DFT results

simple cubic Sb by RPBE+D3 -> bulk modulus 61 GPa; vs experiment: Sb (R-3m): bulk modulus = 38.3 GPa (298 K)
zinc-blende ZnO by PBE -> bulk modulus 130 GPa; vs experiment: ZnO (wurtzite, P63mc): bulk modulus = 144 GPa (Voigt average from measured single-crystal stiffnesses)
cubic GaInSb2 (F-43m) by SevenNet-0 (machine-learned potential) -> bulk modulus 36 GPa
orthorhombic HfSi (Cmmm), with the lattice vectors of TiSi by r2SCAN -> bulk modulus 252 GPa
cubic CuNa3Cl4 (P-43m) by MACE-MPA-0 (machine-learned potential) -> bulk modulus 23 GPa
hexagonal GaSe (P-6m2) by PBE+D3(BJ) -> bulk modulus 31 GPa; vs experiment: bulk modulus = 34 GPa (give or take 2, by compression)
rhombohedral Ga2TeSe (R3m) by PBE+D3(BJ) -> bulk modulus 29 GPa
tetragonal Nb2CaBaO6 (P4/mmm) by PBEsol -> bulk modulus 189 GPa
rhombohedral Ge2Si3C3Sn2 (R3m) by MACE-MPA-0 (machine-learned potential) -> bulk modulus 105 GPa
hexagonal AlGaIn2O6 (P-6m2) by PBEsol -> bulk modulus 192 GPa
cubic Zn2Ge (Fm-3m) by r2SCAN -> bulk modulus 74 GPa
B1 BaS by PBEsol -> bulk modulus 47 GPa; vs experiment: bulk modulus = 55.1 GPa (powder, isothermal, pressure derivative assumed 5.5, static compression)
tetragonal AgCuRu (I4mm) by PET-OMAD-S (machine-learned potential) -> bulk modulus 180 GPa
orthorhombic AuAgTe (Cmcm) by PET-OMat-S (machine-learned potential) (remark: doubtful: it relaxed to a cell whose proportions differ from the given one's by over 8%) -> bulk modulus 33 GPa
Al4Se3S (P3m1) by PBE+D3 -> bulk modulus 31 GPa
tetragonal VKRb2O8 (I-42m) by PBEsol -> bulk modulus 34 GPa
trigonal ReW3S2Se6 (P3m1) by GFN1-xTB (tight binding) (remark: doubtful: it relaxed to a cell whose proportions differ from the given one's by over 8%) -> bulk modulus 48 GPa
Fe2CoPt (Pmmm) by EAM (force field) -> bulk modulus 170 GPa
monoclinic Nb2TaP3 (Cm) by MACE-MPA-0+D3(BJ) (machine-learned potential) -> bulk modulus 263 GPa
BaB6 (Pm-3m) by r2SCAN -> bulk modulus 149 GPa
tetragonal PtPdFe6 (P4/mmm) by EAM (force field) -> bulk modulus 148 GPa
tetragonal GeSiO4 (P-421m) by PBE -> bulk modulus 234 GPa
BN (F-43m) by PBE+D3 -> bulk modulus 379 GPa; vs experiment: bulk modulus = 400 GPa (cubic)
Ti3Co3Ge2Si (P-6) by PET-OMat-S (machine-learned potential) -> bulk modulus 168 GPa